Calculated properties

Compound; Space group; Case; Functional; Remark; Result; experimental value
Hf2PtS5Se; P3m1; +2% uniaxial strain along [1-100], other dimensions held; rVV10; without LO-TO splitting; ω_max(Γ) 313 cm-1; -
PdTa; P4/nmm; +3% biaxial strain in the (001) plane; PET-OMat-S (machine-learned potential); without LO-TO splitting; ω_max(Γ) 176 cm-1; -
RuIn3; P42/mnm; +1% biaxial strain in the (110) plane; HSE03; -; calculated band gap 0.4 eV; -
AlCuMo6; Pm-3; -; HSE12s; -; calculated band gap 0.0 eV; -
ordered In0.5Al0.5P0.75As0.25; Cmm2; -; PET-OMat-S+D3(BJ) (machine-learned potential); -; volume per atom 23 Å3/atom; -
ilmenite-type lithium niobate; -; +1% biaxial strain in the (11-20) plane; optB88-vdW; -; volume per atom 12 Å3/atom; unstrained LiNbO3 (R-3): volume 11.26 Å³/atom (diffraction)
ordered In0.5Ga0.5; Fd-3m; -; TPSS; -; ΔEf 0.1 eV atom⁻¹; -
ordered SrSnAs0.75P0.25; Cm; -; MACE-MPA-0 (machine-learned potential); -; bulk modulus K 32 GPa; -
CaF8Y2; C2/m; -; HSE06+BSE; -; "binding energy Eb of the lowest-energy direct exciton 2.001 eV; lowest bright exciton energy 7.386 eV; BSE refractive index at 589 nm 1.546"; -
AlGaSe6Zn3; R3m; on the lattice of ScZn3GaSe6; r2SCAN+D3(BJ); -; "mean NN distance 2.451 Å; Al-site bond length averaged over the 6 nearest neighbours 2.630 Å"; -
calcium telluride; P6_3/mmc; +1% uniaxial strain along [1-100]; DFT (PBEsol); without LO-TO splitting; ω_max(Γ) 250 cm-1; -
MoN2; P-6m2; at 2.5 GPa; r2SCAN meta-GGA; -; "minimum optical phonon frequency ω_min at the Γ point (imaginary modes negative) 577.7 cm-1; lattice thermal conductivity at room temperature, averaged over x, y and z 163.9 W/(m·K); phonon thermal conductivity perpendicular to the c-axis at room temperature 151.2 W/(m·K); lattice thermal conductivity κL along c at room temperature 189.3 W/(m·K); average lattice thermal conductivity of the isotopically pure crystal at room temperature 227.4 W/(m·K)"; -
CsSbTe2; R-3m; -; PET-OMAD-S+D3(BJ) (machine-learned potential); -; "C44 23.75 GPa; Hill-averaged Poisson ratio 0.290; polycrystalline longitudinal sound velocity 3.008 km s⁻¹; transverse sound velocity vt of the polycrystalline aggregate 1.635 km s⁻¹; Debye characteristic temperature from elastic data 164.3 K"; -
AuY4Zn; P4/mmm; -; rSCAN; doubtful: it includes the strain energy of another functional's geometry; ΔEf -0.4 eV atom⁻¹; -
CaRu2Sb2; I4/mmm; -; WC; -; calculated band gap 0.0 eV; -
Mo2P3; P-6m2; +2.25% biaxial strain in the (0001) plane; OFR2; -; "density of states within about 0.2 eV of the Fermi energy 0.205 states/eV per atom; E(ε) − E(0) 12.58 meV/atom; average in-plane stress (σxx + σyy)/2 (tensile > 0) 5.728 GPa"; -